DFT results

formula; space group; system; theory; remark; result; experimental value
AgMgPS2O2; C2; -; DFT (PBEsol); -; wavenumber of the lowest-lying optical phonon at the Brillouin zone centre (negative if imaginary) 59.47 cm-1; -
Mo4Te7Se; Cm; -; r2SCAN+rVV10; -; "shortest center-to-vertex distance in the Te coordination polyhedron 2.716 Å; largest Te–ligand distance in the first coordination shell 2.736 Å"; -
ScNb2O6; P2_1; -; DFT (PBEsol); -; enthalpy of formation -2.99 eV/atom; -
CsScS2; P63/mmc; at 2 GPa; vdW-DF3-opt2; -; theoretical minimum vertical band gap 2.462 eV; -
Si9C7; P3m1; external pressure of 4 GPa; DFT (LDA); -; DOS near EF (about ±0.4 eV) 0.213 states/eV per atom; -
Fe6Cu3PdNi2; P4/mmm; -2.25% biaxial strain in the (001) plane, other dimensions held; hybrid DFT (HSE06); -; magnetic moment 1.64 Bohr magnetons per atom; -
HfTiSi4C6; Cm; -; hybrid DFT (HSE06); -; theoretical bandgap 1.51 eV; -
TaIrCo4; F-43m; -1.5% biaxial strain parallel to (001); DFT (r2SCAN); -; "DOS near EF (about ±0.2 eV) 0.912 states/eV per atom; spin polarisation of the electronic states near the Fermi level -52.27 %; maximum atom-resolved spin moment 1.898 Bohr magnetons"; -
LaFAt2; R3m; -; r2SCAN+D3(BJ); -; bulk modulus K 27 GPa; -
TiRuNi3Ga3; Amm2; -; MACE-MPA-0 (machine-learned potential); -; bulk modulus K 166 GPa; -
La2Ni2SnSiC2; P4mm; -; PET-OMat-S (machine-learned potential); -; bulk modulus K 103 GPa; -
In3PAs2; Imm2; -0.8% biaxial strain parallel to (001); DFT (PBEsol); -; theoretical bandgap 0.00 eV; unstrained In3PAs2 (alloy, F-43m): band gap 0.7 eV (0 K, transmission edge and photoluminescence)
AlSb (aluminum antimonide); R-3m; external pressure of 2 GPa; DFT (r2SCAN); -; "cell length a 3.217 Å; unit cell dimension c 14.64 Å; calculated density 5.647 g/cm3; avg. NN distance rNN 3.066 Å; shortest center-to-vertex distance in the Al coordination polyhedron 3.066 Å; largest Al–ligand distance in the first coordination shell 3.217 Å"; AlSb (F-43m) at ambient pressure: density 4218 kg/m³, or 4.218 g/cm³ (298 K)
Be2Mg5S4Se3; R3m; -; hybrid DFT (HSE06); -; theoretical bandgap 3.71 eV; -
KPrCdSe3; Cmcm; -; MACE-MPA-0 (machine-learned potential); -; atomic volume 31.5 Å³ per atom; -
Zr3NbAl2C2; P3m1; +1% biaxial strain parallel to (0001); WC; -; theoretical bandgap 0.00 eV; -
MnB4 (manganese tetraboride); Immm; -; DFT (PBEsol); -; "DOS near EF (about ±0.2 eV) 0.157 states/eV per atom; spin polarisation of the electronic states near the Fermi level -11.81 %; maximum atom-resolved spin moment 0.552 Bohr magnetons"; -
rhombohedral Lu6MoO12; R-3; -; DFT (PBEsol); -; theoretical bandgap 1.86 eV; -
Cr4C3O; Cmmm; -; DFT (PBEsol); -; atomic volume 8.5 Å³ per atom; -
rutile-type palladium(II) fluoride; P4_2/mnm; -; mTASK; doubtful: a missing or small moment may come from starting with too little spin, or none; DOS near EF (about ±0.2 eV) 0.811 states/eV per atom; -
Cu2In5; C2/m; -; DFT (PBEsol); -; enthalpy of formation 0.12 eV/atom; -
Mg2CoZn3; R-3m; -; MACE-MPA-0 (machine-learned potential); -; bulk modulus K 77 GPa; -
Sr2SnH8; C2/m; under biaxial strain of +2% in the (001) plane, other dimensions fixed; DFT (r2SCAN); -; "elastic strain energy 2.127 meV per atom; half-trace of the in-plane stress tensor (compression negative) 1.354 GPa"; -
C10H12Sb2O4; P-1; -; HSE06+D3(BJ); -; electron band mass 1.64 m₀; -